First-principles data

According to B1WC, Ga3NP2 [Imm2] (-0.8% isotropic strain within the (001) plane) has a computed smallest direct gap of 1.212 eV.
At the r²SCAN level, NbGe2 [P6222] (remark: doubtful: the average over energy may be far from the value at the Fermi level itself, and can even change the other way) shows a density of states within about 0.2 eV of the Fermi level of 0.383 states/eV per atom.
At the GGA-PBEsol level, In3P2As [Pmm2] shows a volume of 26 Å³/atom.
At the GGA-PBEsol level, SrPt3Si2 [P6/mmm] (cell parameters taken from SrPt3Ga2) (remark: without LO-TO splitting) shows a top optical phonon of 298 cm-1.
According to HSE03, face-centered cubic zinc metal has a volume of 15 Å³/atom. In the lab, Zn (P63/mmc) shows a volume of 15.21 Å³/atom (diffraction).
At the MACE-MPA-0 (machine-learned potential) level, Hf2RhAg3 [P4mm] shows a bulk modulus of 125 GPa.
At the LAK level, Rh2PtAl3 [P4/mmm] shows a volume of 14 Å³/atom.
According to HSE, TaGaAl2 [I4/mmm] has a computed band gap of 0.0 eV.
At the GGA-PBEsol level, Li4CaSb2 [R-3m] shows a bulk modulus of 34 GPa.
According to HSE, AlB3N3Sb [Cm] (remark: doubtful: it includes the strain energy of another functional's geometry) has an energy of formation of -0.4 eV/atom.
According to HSE, HfVN2 [Pmmn] (cell parameters taken from HfTiN2) has a computed band gap of 0.0 eV.
According to r²SCAN, Rb2Li2TeSe [Imma] (-1% uniaxial strain along [001]) has a lowest optical phonon at the zone centre (negative if imaginary) of 54.82 cm⁻¹, a mean electronic relative permittivity of 3.937 and a long-wavelength refractive index (mean over directions) of 1.984.
According to HSEsol, MgIr3 [Imm2] (-1.5% isotropic strain within the (001) plane) has a volume of 14 Å³/atom.
According to r²SCAN, Pt3Sn4 [C2/m] has a computed band gap of 0.0 eV.
At the PET-OMat-S (machine-learned potential) level, CdHg2Zn2Se5 [I-4m2] (+1% isotropic strain within the (001) plane) shows a lowest optical phonon at the zone centre (negative if imaginary) of 24.07 cm⁻¹.
At the HSEsol+SOC level, HfGeS [P4/nmm] shows a computed band gap of 0.0 eV.